{"formula": "Nb3CO2", "sg": "P-3m1, #164", "xc": "MACE-MPA-0 (machine-learned potential)", "bulk elastic modulus [GPa]": 239}
{"formula": "Mn3AgZn2", "sg": "Cmmm, #65", "xc": "MACE-MPA-0 (machine-learned potential)", "bulk elastic modulus [GPa]": 96}
{"formula": "wurtzite HgS", "sg": "P63mc", "xc": "PBEsol", "bulk elastic modulus [GPa]": 60, "lab value": "HgS (cinnabar, P3121): bulk modulus 19.4 GPa (powder, compressibility data)"}
{"formula": "GaAlP2", "sg": "P3m1", "xc": "PET-MAD-S 1.6 (machine-learned potential)", "bulk elastic modulus [GPa]": 81}
{"formula": "PdZnAl6", "sg": "Pmmm, #47", "xc": "PET-MAD-S 1.6 (machine-learned potential)", "bulk elastic modulus [GPa]": 94}
{"formula": "HfCrN2", "sg": "P-6m2", "xc": "PET-OMat-S (machine-learned potential)", "bulk elastic modulus [GPa]": 287}
{"formula": "Ca2FeH6", "sg": "Fm-3m", "case": "on the lattice of Ca2OsH6", "xc": "MACE-MPA-0 (machine-learned potential)", "bulk elastic modulus [GPa]": 35}
{"formula": "TlAlPAs", "sg": "P3m1, #156", "xc": "LDA", "bulk elastic modulus [GPa]": 67}
{"formula": "HfZrC2", "sg": "P4/mmm, #123", "xc": "PBE", "bulk elastic modulus [GPa]": 229}
{"formula": "Ba2TiNbO6", "sg": "P4/mmm, #123", "xc": "SevenNet-0 (machine-learned potential)", "bulk elastic modulus [GPa]": 155}
{"formula": "rock salt LaAs", "xc": "PBE+D3", "bulk elastic modulus [GPa]": 67, "lab value": "bulk modulus 92 GPa"}
{"formula": "trigonal Te", "sg": "P3_121, #152", "xc": "PBE+D3(BJ)", "bulk elastic modulus [GPa]": 37, "lab value": "bulk modulus 23 GPa (measurement temperature between 1 and 300 K)"}
{"formula": "CrMoN2", "sg": "Pmm2", "xc": "MACE-MPA-0 (machine-learned potential)", "bulk elastic modulus [GPa]": 346}
{"formula": "B2NP", "sg": "P3m1, #156", "xc": "PBE", "bulk elastic modulus [GPa]": 214}
{"formula": "Ga3AlSb4", "sg": "P-4m2, #115", "xc": "PBEsol", "bulk elastic modulus [GPa]": 53}
{"formula": "ZrNiSi4", "sg": "R-3m, #166", "xc": "MACE-MPA-0 (machine-learned potential)", "bulk elastic modulus [GPa]": 107}
{"formula": "GaBi", "sg": "F-43m, #216", "case": "on the lattice of GaSb", "xc": "PBE+D3", "bulk elastic modulus [GPa]": 63}
{"formula": "chalcopyrite MgSiAs2", "xc": "r²SCAN", "bulk elastic modulus [GPa]": 66}
{"formula": "In2CuSn", "sg": "P4/mmm, #123", "xc": "PET-OMat-S (machine-learned potential)", "bulk elastic modulus [GPa]": 50}
{"formula": "Cd2Zn2STe3", "sg": "Cm, #8", "xc": "PET-OMAD-S (machine-learned potential)", "bulk elastic modulus [GPa]": 48}
{"formula": "cubic ZrO2", "sg": "Fm-3m, #225", "xc": "MACE-MPA-0 (machine-learned potential)", "bulk elastic modulus [GPa]": 231, "lab value": "ZrO2 (cubic, Fm-3m): bulk modulus 239 GPa (film, nanostructure, nanocrystalline, 5-10 nm grains, stabilizer-free, derived from indentation, nanoindentation)"}
{"formula": "ScAlP2", "sg": "P3m1, #156", "xc": "PBE", "bulk elastic modulus [GPa]": 69}
{"formula": "Cd2PCl", "sg": "R3m, #160", "case": "on the lattice of Cd2AsCl", "xc": "PBE+D3(BJ)", "bulk elastic modulus [GPa]": 24}
{"formula": "GaAl2NAs2", "sg": "P3m1, #156", "xc": "PET-MAD-S 1.6 (machine-learned potential)", "bulk elastic modulus [GPa]": 90}